Within SevenNet-l3i5+D3(BJ) (machine-learned potential), PbSnO₂ (lead tin oxide) (P4mm, #99) (uniaxially strained by +2% along [001]) is found to have a cell volume per atom of 18.9 A^3/atom.
Within DFT-PBE, HfMg₂GeO₆ (R3, #146) (remark: without LO-TO splitting) is found to have a highest optical phonon frequency at Γ of 672 cm-1.
InGa₂AlSb₄ (indium gallium aluminum antimonide) (P1, #1) (ordered, space group P1, 56% unlike pairs) was studied in MACE-MPA-0 (machine-learned potential), where its ΔE relative to the Cm configuration equals 1.596 meV atom⁻¹.
Within DFT-PBE, BST50 (BaSrTi₂O₆) (P4/mmm, #123) (remark: without LO-TO splitting) is found to have a highest optical phonon frequency at Γ of 685 cm-1.
Within PET-OMAD-S (machine-learned potential), Nb₂Ti₃W₃N₈ (niobium titanium tungsten nitride) (P3m1, #156) ((0001) biaxial strain, ε = +3%) is found to have an elastic strain energy of 31.30 meV atom⁻¹ and a ⟨σ∥⟩ (tension positive) of 16.03 GPa.
Within DFT-PBEsol, indium niobate (InNbO₄) (Cmmm, #65) ((001) biaxial strain, ε = -1%) is found to have a me* of 0.67 mₑ.
In experiments on SrS (Fm-3m), the volume is 27.14 Å³/atom (diffraction). rock-salt SrS (Fm-3m) was studied in PET-MAD-S 1.6 (machine-learned potential), where its cell volume per atom equals 27.7 A^3/atom.
Within PET-OMAD-S (machine-learned potential), ScInAl2N4 (P3m1) is found to have a Hill shear modulus of 64.68 GPa, a VRH Young's modulus of 171.2 GPa, an elastic stiffness constant C11 of 260.1 GPa, an elastic stiffness constant C12 of 113.5 GPa, an elastic stiffness constant C13 of 111.2 GPa and an elastic stiffness constant C33 of 264.7 GPa.